Simulation summary

formula & space group & case & observed & method & remark & result \\
\hline
AlN & F-43m, no. 216 & +2.4% [001]/[110] shear strain & AlN (F-43m): highest zone-centre phonon 646 cm⁻¹ (film, infrared spectroscopic ellipsometry) & AM05 & without LO-TO splitting & highest-frequency Γ mode without LO–TO splitting 659 cm^-1 \\
NaCaCoH6 & F-43m, no. 216 & - & - & DFT-LDA & - & mean atomic volume 8.7 Å³ per atom \\
BaGeS2 & Pm, no. 6 & - & - & GGA-PBEsol & - & E_form -1.25 eV atom⁻¹ \\
Ba2Y2O5 & C2/m, no. 12 & uniaxial ε_[100] = -4.5%, ε⊥ = 0 & - & r2SCAN+D3(BJ)-ATM & - & mean clamped-ion dielectric constant 3.979; zero-frequency electronic refractive index (directional average) 1.995 \\